PBE run on hexagonal LCO (No. 186) finished: D_calc = 4.914 g cm⁻³, mean nearest-neighbour (NN) spacing = 1.964 Å, length of lattice vector a = 2.836 Å, unit-cell edge length c = 9.498 Å, d_min(Co–any atom) = 1.927 Å; vs experiment: a = 2.806, c = 9.52 Å (O2); LiCoO2 (layered rhombohedral, R-3m): density = 5.05 g/cm³
PBEsol run on CdAl2Se2Te2 (Ama2), C2 order with 50% unlike pairs finished: D_calc = 4.790 g cm⁻³, mean nearest-neighbour (NN) spacing = 2.508 Å, length of lattice vector a = 8.252 Å, b-axis lattice constant = 8.581 Å, unit-cell edge length c = 11.35 Å
PBEsol run on cubic SrBaTi₂O₆ (No. 225) finished: D_calc = 5.665 g cm⁻³, mean nearest-neighbour (NN) spacing = 2.132 Å, length of lattice vector a = 7.876 Å, Ba-site bond length averaged over the 12 nearest neighbours = 2.785 Å
PBEsol run on cubic lanthanum titanium trioxide (No. 221) finished: D_calc = 6.537 g cm⁻³, mean nearest-neighbour (NN) spacing = 2.115 Å, length of lattice vector a = 3.907 Å, Ti-site bond length averaged over the 6 nearest neighbours = 1.953 Å; vs experiment: a = 3.92 Å (diffraction)
PBEsol run on cubic LaFe₄P₁₂ (No. 204), +1% biaxial strain in the (001) plane finished: D_calc = 5.172 g cm⁻³, mean nearest-neighbour (NN) spacing = 2.275 Å, shortest Fe nearest-neighbour distance = 2.223 Å, maximum distance from Fe to its first-shell neighbors = 2.241 Å, lattice strain perpendicular to the (001) planes = -0.455 %; vs experiment: unstrained LaFe4P12 (Im-3): density = 5.08 g/cm³ (X-ray density, X-ray diffraction)
PBE+D3(BJ) run on AlNbP2I2 (P2/m) finished: D_calc = 5.106 g cm⁻³, mean nearest-neighbour (NN) spacing = 2.552 Å, length of lattice vector a = 6.075 Å, b-axis lattice constant = 3.705 Å, unit-cell edge length c = 6.426 Å, angle β between the conventional lattice vectors a and c = 101.6 deg
PBE run on trigonal Cu₂GeHfO₄ (No. 164) finished: D_calc = 6.579 g cm⁻³, mean nearest-neighbour (NN) spacing = 1.922 Å, length of lattice vector a = 3.389 Å, unit-cell edge length c = 11.22 Å, Ge-site bond length averaged over the 6 nearest neighbours = 2.228 Å
r2SCAN run on SnO2 (I4/mmm) finished: D_calc = 2.826 g cm⁻³, mean nearest-neighbour (NN) spacing = 1.917 Å, length of lattice vector a = 10.65 Å, unit-cell edge length c = 6.248 Å, Sn-site bond length averaged over the 4 nearest neighbours = 1.919 Å; vs experiment: SnO2 (cassiterite, P42/mnm): density = 6.95 g/cm³ (single crystal)
PBEsol run on L12 Pt3Sn (Pm-3m), -0.75% biaxial strain in the (110) plane finished: D_calc = 18.29 g cm⁻³, mean nearest-neighbour (NN) spacing = 2.812 Å, shortest Sn nearest-neighbour distance = 2.812 Å, maximum distance from Sn to its first-shell neighbors = 2.859 Å, lattice strain perpendicular to the (110) planes = 0.902 %
PBEsol run on tiemannite (mercury selenide), +3% biaxial strain in the (001) plane finished: D_calc = 7.958 g cm⁻³, mean nearest-neighbour (NN) spacing = 2.669 Å, shortest Hg nearest-neighbour distance = 2.669 Å, maximum distance from Hg to its first-shell neighbors = 2.669 Å, lattice strain perpendicular to the (001) planes = -4.668 %; vs experiment: unstrained HgSe (sphalerite, F-43m): density = 8.25 g/cm³
PBEsol run on tetragonal Co₂RuPd₂Si₅ (No. 99) finished: D_calc = 7.817 g cm⁻³, mean nearest-neighbour (NN) spacing = 2.465 Å, length of lattice vector a = 2.851 Å, unit-cell edge length c = 14.96 Å, Ru-site bond length averaged over the 12 nearest neighbours = 2.619 Å
PBEsol run on tetragonal SrHfO3 (I4/mcm) finished: D_calc = 7.763 g cm⁻³, mean nearest-neighbour (NN) spacing = 2.170 Å, length of lattice vector a = 5.708 Å, unit-cell edge length c = 8.250 Å, d_min(Hf–any atom) = 2.063 Å; vs experiment: SrHfO3 (perovskite): density = 7.74 g/cm³ (from unit-cell volume)